monoclinic ZnBeSi2N4 (#7) | AFQMC on the volume (with the RPA's size correction) | volume by AFQMC: 9.35 Å³ per atom | correction by AFQMC to the volume: 0.5 % | bulk modulus by AFQMC: 217 GPa
PrTiN2 (Pmmn) | DFT-r2SCAN | density: 6.57 g/cm³ | energy above competing phases: 46 meV/atom | states at Fermi level: 0.37 per eV per atom
wurtzite mercuric selenide | r2SCAN+rVV10 | calculated band gap: 0.00 eV [experiment: HgSe (F-43m): band gap = 0.0 eV (zero-gap material)]
rhombohedral MgZrO3 (magnesium zirconium trioxide) (#148), (20-25) surface | DFT-r2SCAN | surface energy: 1.30 J/m2
cubic ScNbFe4 (#216) | DFT-r2SCAN | largest atomic moment: 2.48 μB | magnetisation: 0.99 T | size of the spin polarisation at Fermi level: 18 % [experiment: Sc0.5Nb0.5Fe2 (alloy, P63/mmc): saturation moment per atom = 0.1433 μB (4 K, magnetometry)]
RbAsO2 (Pbcm), (100) surface | r2SCAN+rVV10 | ionization potential: 5.88 eV
trigonal BiS (bismuth monosulfide) (#164) | r2SCAN+rVV10 | density: 7.25 g/cm³ | energy above competing phases: 40 meV/atom | cohesive energy: 3.15 eV/atom | states at Fermi level: 0.09 per eV per atom [experiment: BiS (phase not stated): density = 7.7 g/cm³]
cubic PaCo3 (#221) | OFR2 | formation energy: -0.29 eV/atom
orthorhombic LaScO3 (Pnma) | the RPA on the bulk modulus (on r2SCAN's orbitals) | bulk modulus by the RPA: 172.4 GPa
triclinic LiAg5Au4 (#2) | DFT-r2SCAN | shear modulus: 28 GPa | Young's modulus: 77 GPa
triclinic Fe7Al12(10-1) slab (#2) | DFT-r2SCAN | work function: 4.10 eV
Sr8Fe8O23 (I4/mmm) | DFT-HSE06 | calculated band gap: 0.00 eV
monoclinic Rb2Lu4Cu4S9(20-1) slab (#12) | DFT-r2SCAN | surface energy: 0.61 J/m2
La3Cu3Bi4 (I-43d) | HSEsol | formation energy: -0.85 eV/atom
orthorhombic TmMn2O5 (#55) | r2SCAN+U (remark: 4f moments left out) | magnetic moment: 0.00 μB/atom
hexagonal RbMnVO4 (#173) | DFT-HSE06 | calculated least direct gap: 3.68 eV
MgZr5N6 (C2/m), (10-1) surface | DFT-r2SCAN | surface energy: 1.53 J/m2
tetragonal Fe2Be (#140) | DFT-r2SCAN | volume: 10.2 Å³/atom
double perovskite Ba2MgTeO6 | DFT-r2SCAN | bulk modulus: 126 GPa
Rb3GaF6 (Fm-3m) | AFQMC on cohesion (with the RPA's size correction) | cohesive energy by AFQMC: 4.07 eV per atom | share of the cohesive energy that comes from correlation: 28.9 %
ScSe5 (P21/c) | DFT-r2SCAN | calculated band gap: 1.18 eV
chalcopyrite ZGP (#122) | the relaxation of a second structure type (r2SCAN+rVV10) | calculated change of the functional's gap to the α-NaFeO2-type form: -1.38 eV | change of volume to the α-NaFeO2-type form: -17.0 %
orthorhombic Ba5(BO3)3Cl (#20) | PBE0 | calculated least direct gap: 6.21 eV | density: 4.823 g/cm³ | energy above competing phases: -11 meV/atom
tetragonal CaLa2Te4 (#122) | r2SCAN+rVV10 | shear modulus: 26 GPa | Young's modulus: 66 GPa
orthorhombic YAl3N4 (#31) | DFT-r2SCAN | density: 3.90 g/cm³ | cohesive energy: 5.84 eV/atom
cubic Ca2FeH6 (dicalcium iron hexahydride) (#225) | the RPA on a reaction (on r2SCAN's orbitals) | mean energy to give off all its H2 by the RPA: 1.64 eV per molecule
orthorhombic MgTi4N5 (#71) | r2SCAN+DMFT at 600 K, paramagnetic | mass enhancement by DMFT: 1.17 | electronic heat capacity coefficient γ by DMFT, per formula unit: 8.0 mJ/(mol K²) | instantaneous local moment by DMFT: 1.395 μB | lasting local moment by DMFT: 0.08 μB | paramagnet's gap by DMFT: 0.0 eV
tetragonal ZrMoN (#129) | anisotropic Eliashberg theory in r2SCAN | superconducting temperature by anisotropic Eliashberg theory in r2SCAN: 1.9 K
monoclinic Ti2S3 (titanium sesquisulfide) (#12) | DFT-r2SCAN (remark: the magnetic order is undecided) | magnetic moment: 0.00 μB/atom
orthorhombic Ba10GdY4Cu15O35 (#47) | DFT-r2SCAN | bulk modulus: 127 GPa
tetragonal Ca3Ta5O15 (#127) | PBEsol+DMFT at 600 K | magnetic ions' share of the states at the poorer edge of the gap by DMFT, taken as 0 if there is no gap or a wide band sets it: 0.00 %
monoclinic Nd5Ru2O12 (#12) | DFT-r2SCAN (remark: 4f moments left out) | largest atomic moment: 1.34 μB | magnetisation: 0.00 T | lead of parallel spins over the best other order: -21 meV per magnetic atom